With PBEsol, we obtain for a W-for-Nb substitution in orthorhombic La₃NbO₇ in C222₁ (1 in 4) (remark: doubtful: two programs disagree under PBEsol) a substitution energy of 2.71 eV.

With PBEsol, we obtain for monoclinic CuCd₂GaTe₃S in Cm an average volume per atom of 27.9 Å³ per atom.

Calculations on a (0001) film of TiCo₃ (about 8 Å thick) with r²SCAN (remark: doubtful) yield an electronic density of states near the Fermi level (within about 0.2 eV) of 0.973 states/eV per atom, a spin polarisation in the vicinity of the Fermi level of -71.68 % and a largest local magnetic moment (spin contribution) of 1.629 μB.

With r²SCAN, we obtain for cubic Cu₁₂Al₃Ge in Im3̄m a ΔEf of -0.13 eV atom⁻¹.

With r2SCAN+D4, we obtain for rhombohedral MgHg₄Te₅(010) in R3m (6.9 Å film) (remark: doubtful: it includes the strain energy of another functional's geometry) a surface energy σ of 0.29 J/m².

With r²SCAN, we obtain for orthorhombic V₂Ru₂Ga in Cmcm an a-axis lattice constant of 3.011 Å, a b-axis lattice constant of 21.20 Å, a c of 4.183 Å, a ρ_calc of 9.294 g cm⁻³, an average nearest-neighbor distance of 2.556 Å and a shortest interatomic distance d_min of 2.525 Å.

Calculations on tetragonal Ta₄NbTe₄ in I4/m with MACE-MPA-0 (machine-learned potential) (remark: doubtful: the cell and its end members may not have kept one structure) yield an enthalpy of mixing ΔH_mix from the I4/m end members Nb₅Te₄ and Ta₅Te₄ of 23.33 meV atom⁻¹.

With r²SCAN, we obtain for NiTeO4 in P21/c an a-axis lattice constant of 5.526 Å, a b-axis lattice constant of 4.649 Å and a c of 5.575 Å. When NiTeO4 (P21/c) is measured, a = 5.547 Å (powder X-ray diffraction, on the paper's own axes).